DFT results

Crystal & Space group & Functional & Formation energy [eV/atom] & experimental value \\
\hline
dolomite-type SrSn(BO₃)₂ & R-3 & r2SCAN & -2.62 & - \\
orthorhombic CaCl₂ & Pnnm & r2SCAN & -2.74 & formation enthalpy = -795.4 kJ/mol (quoted from a thermochemical compilation) \\